Calculated properties

r2SCAN predicts that FePdNi6 (space group P-6m2) has a mean atomic volume of 11.3 A^3/atom.
r2SCAN predicts that Sc4CSeS (space group Imma) has a mean atomic volume of 19.6 A^3/atom.
HSE06 predicts that CrAl (space group Fd-3m) has a mean atomic volume of 14.7 A^3/atom.
HSE06 gives zircon-type LuVO4 (space group I4_1/amd) a mean atomic volume of 12.9 A^3/atom. Experiment gives LuVO4 (I41/amd) a volume of 12.80 Å³/atom (298 K, diffraction).
PET-OMat-S (machine-learned potential) gives LaMnSiN (space group P4/nmm) (uniaxially strained by -3.6% along [001]) a mean atomic volume of 15.5 A^3/atom.
PBEsol predicts that Lu2GeSe (space group R-3m) has a mean atomic volume of 22.4 A^3/atom.
PET-OMat-S+D3(BJ) (machine-learned potential) predicts that Ca3YNP2 (space group Immm) (uniaxially strained by +1.5% along [001]) has a mean atomic volume of 21.9 A^3/atom.
r2SCAN gives Hg6S5Te (space group R3) a mean atomic volume of 27.6 A^3/atom.
PBEsol gives LaFe4Al8 (space group I4/mmm) (at 5 GPa) a mean atomic volume of 14.2 A^3/atom.
HSE06+D3 predicts that InGa2TeSe2 (space group P3m1) has a mean atomic volume of 28.6 A^3/atom.
PBEsol gives MgTiO3 (space group R32) (R32 atomic arrangement with 12% mixed pairs) a mean atomic volume of 10.7 A^3/atom. Experiment gives MgTiO3 (R-3) a volume of 10.26 Å³/atom (diffraction).
r2SCAN+rVV10 predicts that NiO2 (space group Fm-3m) has a mean atomic volume of 8.4 A^3/atom.